| crystal | symmetry | system | theory | remark | result | measured |
|---|---|---|---|---|---|---|
| CaCO3 | Pnma, no. 62 | +2.4% biaxial strain parallel to (001) | r2SCAN | - | distance from O to its farthest first-shell neighbor 1.297 Å; strain along the (001) plane normal -3.804 % | - |
| Pb3Ti2SnO9 | P4mm | - | LDA | - | conduction-band effective mass 0.75 m_0 | - |
| YAlO3 | R-3, no. 148 | - | LDA | - | mean atomic volume 10.9 Å³/atom | YAlO3 (P63/mmc): volume = 12.34 Å³/atom (diffraction) |
| diamond cubic Sn | - | - | PBE | - | mean atomic volume 36.9 Å³/atom | volume = 34.19 Å³/atom (diffraction) |
| 4H-Au | P63/mmc, no. 194 | uniaxial [0001] strain of -0.75% | PW91 | - | Fermi velocity averaged over the Fermi surface 13.04 10⁵ m/s | - |
| RhCo | P-6m2, no. 187 | +3% biaxial strain parallel to (0001) | PET-OMat-S (machine-learned potential) | - | lowest zone-center optical phonon frequency (negative if imaginary) 162.6 cm⁻¹ | - |
| ScIn2GaN4 | P3m1, no. 156 | +2.4% biaxial strain parallel to (0001) | HSE06 | - | computed Eg^dir 1.736 eV | - |
| CoSn-type FeSn | - | - | r2SCAN | not the ground state; doubtful | heat of formation 0.05 eV/atom | - |
| WVS3Se | P3m1, no. 156 | +1.6% biaxial strain parallel to (0001) | optB88-vdW | - | net spin moment 0.14 Bohr magnetons per atom | - |
| Ge6SSe2Te3 | C2, no. 5 | - | GLLB-SC | doubtful | conduction-band effective mass 0.18 m_0 | - |
| SbVTe4 | - | two-dimensional (2D) nanosheet | PBEsol | - | work function 5.00 eV | - |
| LiWRu2 | Fm-3m | - | MACE-MPA-0 (machine-learned potential) | - | bulk modulus B0 239 GPa | - |
| Li2AgSn | Fm-3m | - | LDA | - | lowest zone-center optical phonon frequency (negative if imaginary) 88.41 cm⁻¹ | - |
| InSb | Pmmn | - | PBE | - | average DOS within approximately ±0.4 eV of the Fermi level 0.452 states/eV per atom | - |
| TiO2 | P3221, no. 154 | lattice parameters set to GeO2 values | GLLB-SC | doubtful | mh* (harmonic average over directions) 2.069 m_0 | unstrained TiO2 (anatase, I41/amd): hole mass = 0.8 m_e (298 K) |
| MnSnTa2O8 | C2/m | +2.4% biaxial strain in the (100) plane | PBE | - | mean atomic volume 15.7 Å³/atom | - |
| YScO3 | R32, no. 155 | - | PBE | - | crystal density 4.544 g/cm^3; mean nearest-neighbour (NN) spacing 2.162 Å; a 5.598 Å; cell length c 14.69 Å; average distance from the Sc site to its 6 nearest neighbors 2.164 Å | YScO3 (perovskite, Pnma): density = 4.931 g/cm³ (from unit-cell volume) |
| InGaAl2N4 | Pm | +3% shear strain between [001] and [010] | PET-OMat-S (machine-learned potential) | - | strain-induced change in total energy 3.169 meV atom⁻¹; shear stress τ 2.808 GPa | - |
| Ga6PNAs4 | Pmm2 | - | PBEsol | - | mean atomic volume 20.0 Å³/atom | - |
| SnSi3O8 | Immm, no. 71 | +1.5% biaxial strain parallel to (010) | PBE | - | computed Eg^dir 2.929 eV | - |
| Pt3Ga2Sn2 | Cm | - | PBE | - | mean atomic volume 19.6 Å³/atom | - |
| BaAl2ZrO6 | R32, no. 155 | - | SevenNet-0+D3(BJ) (machine-learned potential) | - | lowest zone-center optical phonon frequency (negative if imaginary) -230.7 cm⁻¹ | - |
| Ti2NbVO8 | Pmmm, no. 47 | - | PBE | - | net spin moment 0.14 Bohr magnetons per atom | - |
| La5YO9 | P3m1, no. 156 | +2.4% equibiaxial strain in (0001), other strain components zero | MACE-MPA-0+D3(BJ) (machine-learned potential) | - | strain-induced change in total energy 16.64 meV atom⁻¹; mean in-plane stress σ∥ (positive = tensile) 6.719 GPa | - |